HgNO3 (P21): theory against experiment

Volume: calculated: HSE06+D3 15.55 Å³/atom; rev-vdW-DF2 15.63 Å³/atom; r2SCAN 15.44 Å³/atom; r2SCAN+rVV10 14.61 Å³/atom | experiment: 15.12 Å³/atom (diffraction)